Calculated properties

| formula | space group | system | measured | method | remark | result |
|---|---|---|---|---|---|---|
| C2H2N2S2 | No. 61 | under an applied pressure of 3 GPa | - | CHGNet 0.3.0+D3(BJ) (machine-learned potential) | - | lowest zone-centre optic mode frequency (negative when imaginary) 32.87 cm⁻¹ |
| C5H5NO3S | P21/c | - | - | HSE03 | - | calculated E_g^dir 4.071 eV |
| BaHfSb2O8 | C2/m | +0.75% biaxial strain in the (001) plane | - | HSE06 | - | electron effective mass m* 0.48 m_e |
| RuOsLi2F12 | No. 5 | - | - | PBEsol | - | crystallographic density D_x 4.657 g/cm^3; mean nearest-neighbor separation 1.898 angstrom; a-axis lattice constant 10.38 angstrom; unit-cell edge length b 8.469 angstrom; lattice constant c 4.903 angstrom; lattice parameter β (conventional cell) 118.1 ° |
| Mo4Ta3 | No. 107 | - | - | rSCAN | doubtful: it includes the strain energy of another functional's geometry | formation energy per atom -0.15 eV atom⁻¹ |
| Pd3Pt2Si4 | No. 156 | under an applied pressure of 2.5 GPa | - | r2SCAN+D3(BJ)-ATM+SOC | - | V/N 15.7 Å3/atom |
| Mn3Se4 | No. 227 | lattice fixed to that of Ni3Se4 | - | HSE06 | - | calculated band-gap energy 0.00 eV |
| ZnAu2GeSe4 | No. 31 | - | - | HSE06 | - | crystallographic density D_x 6.809 g/cm^3; mean nearest-neighbor separation 2.410 angstrom; a-axis lattice constant 7.894 angstrom; unit-cell edge length b 7.739 angstrom; lattice constant c 6.770 angstrom; ⟨d_NN⟩ (Au site, 4-fold coordination) 2.664 angstrom |
| stannite CdCu2SiTe4 | No. 121 | - | - | r2SCAN | - | Debye temperature from elastic constants 224.3 K |
| PtNb | No. 221 | - | PtNb (phase not stated): band gap = 0 eV (a metal, no gap) | rSCAN | - | calculated band-gap energy 0.00 eV |
| TiS2 (titanium disulphide) | No. 194 | - | TiS2 (P-3m1): bulk modulus = 45.9 GPa (by x-ray diffraction under pressure) | rev-vdW-DF2 | - | bulk modulus 46 GPa |
| C6H4N2Se | No. 14 | - | - | SOGGA11 | doubtful | electron effective mass m* 4.05 m_e |